{"compound": "YbAl2Cl8", "space_group": "I41/acd", "method": "r2SCAN+rVV10", "convex hull distance ΔE_hull [meV per atom]": 28, "cohesion energy [eV per atom]": 3.91, "calculated density [g/cm³]": 2.76, "E_form (SOC) [eV per atom]": -2.060}
{"compound": "CrFeB2", "space_group": "Amm2, orthorhombic", "method": "r2SCAN", "E_form [eV per atom]": -0.3}
{"compound": "BaGe4O9", "space_group": "P321, trigonal", "method": "r2SCAN shifted to the HSE06 gap", "refractive index extrapolated to infinite wavelength": 1.76, "ε∞": 3.10, "real refractive index (589 nm)": 1.78, "long-wavelength Δn": 0.008, "optical anisotropy Δn (589 nm)": 0.008, "Abbe number Vd": 52, "experiment": "refractive index 1.797 (at 589 nm, in the basal plane, polarizing microscope)"}
{"compound": "Ba5YO6", "space_group": "C2/m, monoclinic", "method": "r2SCAN", "CIE 1976 lightness": 25, "CIE 1976 a* coordinate": -2, "CIELAB b* (+ yellow, − blue)": -15, "CIE 1976 a,b chroma": 16}